1. monoclinic FeCa9O10 (C2/m): HSE theoretical density 3.57 g/cm3
2. monoclinic AlGaCu2Se4 (Pc): r²SCAN magnetic moment per atom 0.00 μB/atom
3. orthorhombic InCd2AsS2 (010) (Imm2): r²SCAN surface energy per unit area 0.40 J/m^2
4. CsRb3Ir4Ta4O24 (P312): r²SCAN volume 17.1 Å³/atom
5. tetragonal Ru4NdLa4As2P2O6 (I4mm): r²SCAN theoretical density 6.96 g/cm3, signed distance to the hull of all other phases (positive above) 53 meV/atom, DOS at the Fermi level 0.26 per eV per atom
6. tetragonal Lu2Si2O7 (P41212): r²SCAN volume 11.7 Å³/atom [observed: volume = 11.70 Å³/atom (293 K, diffraction)]
7. monoclinic YAsO3 (P21/c): r2SCAN+rVV10 magnetic moment per atom 0.00 μB/atom
8. monoclinic Co4W2Ti2CaNaGeAs5 (Pm): r²SCAN lattice thermal conductivity along the most conductive direction at 300 K (BTE, r2SCAN) 11.01 W/mK
9. monoclinic V2Ca2O7 (P21/c): r2SCAN+U theoretical density 3.00 g/cm3
10. monoclinic SnK5P3 (P21/c): HSE theoretical E_g (direct) 1.77 eV, theoretical E_g (with SOC) 1.77 eV
11. V3NiB5 (Cmcm): r²SCAN electrical resistivity at 300 K 26.6 μΩ·cm
12. ScAl20N19 (P3m1): r2SCAN, for the best-conducting or the mean polarisation lowest plasmon excitation energy (polarization-averaged or polarized along the best-conducting direction) 1.75 eV
13. monoclinic Pt2PdMnO6 (P2/m): r2SCAN+U magnetic moment per atom 0.34 μB/atom
14. tetragonal Hg5CuCsAs4Te4Se8 (I-4): r2SCAN+rVV10 shear modulus μ 10 GPa, Young's modulus E 27 GPa
15. α-IrLi2O3 (C2/m): r2SCAN+rVV10 bulk modulus B 139 GPa [observed: bulk modulus = 106 GPa (single crystal, synchrotron single-crystal XRD to 3.8 GPa)]
16. tetragonal SnAl4K2Te8 (P4): r²SCAN formation energy per atom -0.70 eV/atom